Q: What does HSE give for trigonal MgZn5O6 (P31m)?
A: The computed band-gap energy is 2.9 eV.

Q: What does r²SCAN give for orthorhombic MgAuAl (Pnma)?
A: The net spin moment is 0.0 μ_B/atom.

Experiment gives GeBr2 (P21/c) a volume of 30.49 Å³/atom (diffraction).
Q: What does r²SCAN+D4 give for rhombohedral germanium(II) bromide (R-3m)?
A: The volume per atom is 30 Å3/atom.

Task: estimate the r²SCAN+rVV10 result for double perovskite Ba2MgMoO6.
Answer: computed EP at the smallest direct gap 0.00 eV

Task: estimate the r²SCAN result for Sr3TiNb4O15 (P4bm).
Answer: volume per atom 13 Å3/atom

Q: What does r²SCAN+rVV10 give for trigonal Cs3Mn2GeCl9 (P-3m1)?
A: The hole effective mass in the heaviest direction is 3.17 m_e, the splitting between the top two valence bands at the VBM is 0.71 eV, the minimum interband spacing to the next-higher band over near-edge electron states is 0.20 eV, the closest approach in energy of the top valence band to the next lower band around the VBM is 0.61 eV, the abs(Ec↑ − Ec↓) is 0.00 eV and the depth of the highest opposite-spin valence state below the valence band maximum is 0.00 eV.

Task: estimate the r²SCAN result for trigonal ScCuAsBr (P-3m1).
Answer: volume per atom 22 Å3/atom

Task: estimate the r²SCAN result for Ca3CTe (Pm-3m).
Answer: volume per atom 25 Å3/atom